We ran HSE06 on tetragonal NdCuCl4 [#88] (remark: 4f levels left out) and found that its calculated least direct gap is 3.93 eV.
When hexagonal Ge2MoN4 [#187] is calculated with HSE06, the calculated least direct gap is 1.98 eV and the calculated band gap with spin-orbit coupling is 1.24 eV.
Experiment gives CaS (Fm-3m) a smallest direct gap of 5.34 eV (NaCl type, single crystal, 2 K, direct gap at X point). When rock-salt calcium sulfide is calculated with HSE06, the calculated least direct gap is 4.30 eV.
When NiAlO(AsO4) [Pnma] is calculated with r2SCAN+U, the calculated least direct gap is 3.29 eV and the calculated band gap with spin-orbit coupling is 3.27 eV.
When orthorhombic OsSiS [#31] is calculated with HSE06, the calculated least direct gap is 1.76 eV and the calculated band gap with spin-orbit coupling is 1.19 eV.
When rhombohedral LuInSe2 [#166] is calculated with HSE06, the calculated least direct gap is 2.05 eV and the calculated band gap with spin-orbit coupling is 0.86 eV.
When tetragonal CaMgBe2Te4 [#82] is calculated with HSE06, the calculated least direct gap is 2.56 eV.
When triclinic ZrWTeO8 [#1] is calculated with HSE06, the calculated least direct gap is 3.54 eV and the calculated band gap with spin-orbit coupling is 3.21 eV.
We ran HSE06 on tetragonal Ca(BF4)2 (calcium tetrafluoroborate) [#142] and found that its calculated least direct gap is 10.76 eV.
When rhombohedral Al3O3(PO4) [#160] is calculated with HSE06, the calculated least direct gap is 7.49 eV.
When monoclinic ScSbO4 [#13] is calculated with r2SCAN+rVV10, the calculated least direct gap is 3.74 eV.
We ran HSE06 on K3VS4 [Pnma] and found that its calculated least direct gap is 2.60 eV.
When cubic Ti3(AsO4)4 [#203] is calculated with HSE06, the calculated least direct gap is 4.89 eV, the calculated band gap with spin-orbit coupling is 4.88 eV, the density is 3.11 g/cm³ and the energy above competing phases is 34 meV/atom.
When triclinic CsAlAs2Se5 [#1] is calculated with HSE06, the calculated least direct gap is 2.73 eV and the calculated band gap with spin-orbit coupling is 2.47 eV.
When TlSbSi2Se6 [C2/c] is calculated with HSE06, the calculated least direct gap is 2.14 eV and the calculated band gap with spin-orbit coupling is 1.95 eV.
When rhombohedral Ba2SbF [#166] is calculated with HSE06, the calculated least direct gap is 1.67 eV and the calculated band gap with spin-orbit coupling is 1.29 eV.
We ran r2SCAN on trigonal NaGa2Hf2N5 [#156] and found that its calculated least direct gap is 1.04 eV.
We ran HSE06 on monoclinic La4Al2O9 [#14] and found that its calculated least direct gap is 5.77 eV, its density is 5.30 g/cm³ and its energy above competing phases is -7 meV/atom.
When tetragonal LiBe2GaS4 [#82] is calculated with HSE06, the calculated least direct gap is 4.09 eV, the density is 2.78 g/cm³ and the energy above competing phases is 37 meV/atom.
When trigonal Ni5Cr2O8 [#147] is calculated with r2SCAN, the calculated least direct gap is 2.16 eV.
We ran HSE06 on reidite (ZrSiO4) [I41/a] and found that its calculated least direct gap is 6.08 eV.
Experimentally, ZnP2 (P43212) has a smallest direct gap of 2.46 eV (optical spectra). When alpha-zinc diphosphide [#96] is calculated with HSE06, the calculated least direct gap is 2.28 eV.
When hexagonal ScInSe2 [#194] is calculated with HSE06, the calculated least direct gap is 1.61 eV and the calculated band gap with spin-orbit coupling is 0.43 eV.
When rhombohedral Ca2TiSn(SO4)6 [#146] is calculated with r2SCANh, the calculated least direct gap is 3.96 eV, the calculated band gap with spin-orbit coupling is 3.94 eV, the density is 2.71 g/cm³ and the energy above competing phases is -2 meV/atom.